DFT results

| Formula | Space group | System | experiment | Method | Remark | Volume [Å³ per atom] |
|---|---|---|---|---|---|---|
| YCuOSe | P4/nmm | at 7.5 GPa | - | r2SCAN+rVV10 | - | 15.0 |
| Al3Li2NiY3 | P-62m, #189 | - | - | MACE-MPA-0 (machine-learned potential) | - | 20.4 |
| Sn2Pd | Fm-3m, #225 | - | Sn2Pd (I41/acd): volume 21.37 Å³/atom (diffraction) | revTPSS | - | 22.3 |
| Ga2InSc6S3 | C2/m, #12 | - | - | r2SCAN | - | 19.8 |
| epsilon-Cu3Sn | Pmmn | - | volume 14.05 Å³/atom (diffraction) | MACE-MPA-0 (machine-learned potential) | - | 14.4 |
| Nb2TaSb3 | Imm2, #44 | at a pressure of 1.5 GPa | - | PBEsol | - | 20.5 |
| Al2Ga3N5 | Imm2, #44 | - | - | r2SCAN | - | 11.0 |
| TiZrSn2S4Se4 | C2/m, #12 | - | - | r2SCAN+D3(BJ) | - | 23.7 |
| AuScO2 | R-3m, #166 | (0001) in-plane biaxial strain of +1% | - | r2SCAN | - | 14.1 |
| Hf3PdAg2 | P4/mmm | - | - | TM | - | 18.6 |
| AlIn4N5 | Imm2, #44 | ε_[010] = -1.2%, uniaxial | - | HSE06 | - | 14.2 |
| alpha-CO | - | at a pressure of 1.5 GPa | - | rVV10 | - | 16.6 |
| SrAl4S7 | C2/c | +2% uniaxial strain along [010] | - | PET-MAD-S 1.6 (machine-learned potential) | - | 24.7 |
| ScInAu2Se3S | P1, #1 | - | - | LDA | doubtful: it relaxed to a cell whose proportions differ from the given one's by over 8% | 22.3 |
| zincblende SiGe | - | ε_[110] = +1%, uniaxial | - | PBEsol | - | 21.4 |
| Zn2Cd2S3Te | P3m1, #156 | - | - | PBEsol+U | - | 23.5 |
| D022 Ni3W | - | - | - | r2SCAN+rVV10 | - | 11.5 |
| Mg4Mn4Si3Ge | I4mm | +1.5% uniaxial strain along [110] | - | HSE06 | not the ground state; doubtful | 18.3 |
| Ga5N2P2As | R3m, #160 | - | - | LDA | - | 16.6 |
| ZnPd2Cr | Fmmm, #69 | - | - | PBEsol | - | 13.9 |
| Al2B3N5 | I-4m2, #119 | - | - | r2SCAN+D4 | - | 7.5 |
| half-Heusler PbNiHf | - | - | - | PET-OMat-S (machine-learned potential) | - | 19.9 |
| Rh3V2 | Immm, #71 | at a pressure of 12 GPa | - | r2SCAN | - | 13.0 |
| BaSr3Pt2I2 | Pm | - | - | r2SCAN | - | 33.9 |